We ran GW (G0W0 from PBE) on NaNbS$_2$ (P6$_3$/mmc, hexagonal) and found that its calculated direct gap E$_g$,dir is 1.853 eV.
We ran MACE-MPA-0 (machine-learned potential) on LaNiBN (P4/nmm, tetragonal) and found that its V/N is 13.2 Å³ per atom. When it is measured, the volume is 13.29 Å³/atom (diffraction).
When B3 beryllium sulfide (uniaxial strain ∥ [111]: -3%) is calculated with MS2, the energy difference ΔE with respect to the unstrained lattice is 8.857 meV/atom and the uniaxial stress (tension positive) is -6.608 GPa.
We ran GGA-PBEsol on indium (In) (R-3m, rhombohedral) (remark: without LO-TO splitting) and found that its highest phonon wavenumber at q = 0 (without LO–TO splitting) is 184 cm⁻¹.